Calculated properties

A-lanthanum oxide by PBE+D3(BJ)-ATM (remark: without LO-TO splitting) -> highest optical phonon frequency at Γ 434 cm^-1; vs measured: highest zone-centre phonon = 408 cm⁻¹ (single crystal, Raman spectroscopy)
WZrSe₈ (P422) by PET-OMat-S (machine-learned potential) (remark: without LO-TO splitting) -> highest optical phonon frequency at Γ 238 cm^-1
LiInO (P4/mmm), +0.8% biaxial strain in the (110) plane by PET-MAD-S 1.6 (machine-learned potential) (remark: without LO-TO splitting) -> highest optical phonon frequency at Γ 364 cm^-1
AuZr₂ (I4/mmm) by r2SCAN meta-GGA (remark: without LO-TO splitting) -> highest optical phonon frequency at Γ 216 cm^-1